trigonal HgZnO₂ (space group P3m1, No. 156); RPBE; wavenumber of the lowest-lying optical phonon at the Brillouin zone centre (negative if imaginary): 36.80 cm⁻¹
orthorhombic BeZn₂Se₃ (space group Immm, No. 71); revPBE; calculated electronic band gap: 0.00 eV
hexagonal tantalum nitride (TaN) (space group P6₃/mmc, No. 194); PBEsol; D_calc: 15.24 g cm⁻³; mean nearest-neighbour (NN) spacing: 2.208 Å; a-axis length: 2.907 Å; c: 11.61 Å; mean distance d_avg of the 6 nearest atoms from the Ta site: 2.219 Å [measured: TaN (hexagonal): density 14.35 g/cm³ (X-ray)]
tetragonal Li₃ScF₂Cl₄ (space group I4/mmm, No. 139); PBE; cell volume per atom: 25.5 A^3/atom
Ti4CN3 (space group R-3m), +3% biaxial strain in the (0001) plane; PBEsol; strain along the (0001) plane normal: -1.863 %
rhombohedral Pb₃Ge₂ (space group R-3m, No. 166); rev-vdW-DF2 (remark: doubtful: it includes the strain energy of another functional's geometry); ΔHf: 0.18 eV atom⁻¹
FeMnNi (space group Fmm2), +1% uniaxial strain along [100]; PBE; density of states within about 0.4 eV of the Fermi energy: 1.326 states/eV per atom; maximum local spin moment: 2.039 μ_B; strain energy: 0.570 meV per atom; longitudinal stress in uniaxial tension (+) or compression (−): 1.550 GPa
CaCdGe (space group P-62m); PBEsol; D_calc: 5.630 g cm⁻³; mean nearest-neighbour (NN) spacing: 2.852 Å; a-axis length: 7.215 Å; c: 4.419 Å; mean distance d_avg of the 9 nearest atoms from the Ge site: 2.956 Å [measured: a = 7.306, c = 4.479 Å (hexagonal P-62m, powder XRD)]
Y5Ni15B4 (space group P4/mmm); PBE; maximum local spin moment: 0.000 μ_B
hexagonal WZrS₂Te₂ (space group P-6m2, No. 187); LDA; density of states within about 0.2 eV of the Fermi energy: 0.513 states/eV per atom
rhombohedral Mg₃Au₃GaSb (space group R3m, No. 160), at the lattice parameters of Ag₃Au₃GaSb; PBEsol; density of states within about 0.2 eV of the Fermi energy: 0.295 states/eV per atom
zinc-blende GaP (space group F-43m); GW (G0W0 from PBEsol); calculated Eg^dir: 2.998 eV [measured: smallest direct gap 2.9 eV (sphalerite)]